Computed values

r2SCAN meta-GGA run on NbVO4 (I41md) finished: maximum magnetic moment on an individual atom = 1.47 μB, Js = 0.35 T, energy advantage of parallel spin alignment over the best alternative arrangement = 9 meV per magnetic atom
r2SCAN meta-GGA run on U2Pd2Sn (P4/mbm) finished: maximum magnetic moment on an individual atom = 2.35 μB, Js = 0.00 T, magnitude of the spin polarisation of the Fermi-level density of states = 0.0 %, energy advantage of parallel spin alignment over the best alternative arrangement = -25 meV per magnetic atom; vs lab value: ordered moment = 2 μB (for U, 10 K, neutron diffraction)
r2SCAN meta-GGA run on NbSn13 (P2/m) (remark: the magnetic order is undecided) finished: maximum magnetic moment on an individual atom = 0.33 μB, Js = 0.01 T, magnitude of the spin polarisation of the Fermi-level density of states = 2 %, energy advantage of parallel spin alignment over the best alternative arrangement = 0.0 meV per magnetic atom
DFT (PBE) run on orthorhombic Ti4Fe2As3 (Amm2, No. 38) finished: maximum magnetic moment on an individual atom = 1.64 μB, Js = 0.00 T, magnitude of the spin polarisation of the Fermi-level density of states = 0.0 %, energy advantage of parallel spin alignment over the best alternative arrangement = -36 meV per magnetic atom
HSE06 hybrid DFT run on triclinic Ac2MnFeO6 (P-1, No. 2) finished: maximum magnetic moment on an individual atom = 3.96 μB, Js = 0.00 T, energy advantage of parallel spin alignment over the best alternative arrangement = -245 meV per magnetic atom
r2SCAN meta-GGA run on triclinic CoMnF8 (P-1, No. 2) finished: maximum magnetic moment on an individual atom = 2.32 μB, Js = 0.59 T, energy advantage of parallel spin alignment over the best alternative arrangement = 1 meV per magnetic atom
r2SCAN meta-GGA run on tetragonal Zr5AlSn2 (I4/mcm, No. 140) (remark: the magnetic order is undecided) finished: maximum magnetic moment on an individual atom = 0.06 μB, Js = 0.03 T, magnitude of the spin polarisation of the Fermi-level density of states = 26 %, energy advantage of parallel spin alignment over the best alternative arrangement = 0.0 meV per magnetic atom
r2SCAN meta-GGA run on orthorhombic UTaN3 (Pnma, No. 62) finished: maximum magnetic moment on an individual atom = 1.32 μB, Js = 0.00 T, magnitude of the spin polarisation of the Fermi-level density of states = 0.0 %, energy advantage of parallel spin alignment over the best alternative arrangement = -22.1 meV per magnetic atom
r2SCAN meta-GGA run on tetragonal MnZnSn2As4 (I-4, No. 82) finished: maximum magnetic moment on an individual atom = 4.14 μB, Js = 0.00 T, energy advantage of parallel spin alignment over the best alternative arrangement = -31 meV per magnetic atom
r²SCAN+U run on Cs3Li2Mn2O8 (Cm) (remark: the magnetic order is undecided) finished: maximum magnetic moment on an individual atom = 1.32 μB, Js = 0.12 T, magnitude of the spin polarisation of the Fermi-level density of states = 100 %, energy advantage of parallel spin alignment over the best alternative arrangement = 2 meV per magnetic atom
r²SCAN+U run on monoclinic cobaltic fluoride (CoF3) (P2_1/c, No. 14) finished: maximum magnetic moment on an individual atom = 3.08 μB, Js = 0.00 T, energy advantage of parallel spin alignment over the best alternative arrangement = -85.6 meV per magnetic atom; vs lab value: CoF3 (R-3c): ordered moment = 4.4 μB (for Co, 4.2 K)
r2SCAN meta-GGA run on monoclinic Li3CuF6 (P2_1/c, No. 14) finished: maximum magnetic moment on an individual atom = 1.22 μB, Js = 0.25 T, energy advantage of parallel spin alignment over the best alternative arrangement = 1 meV per magnetic atom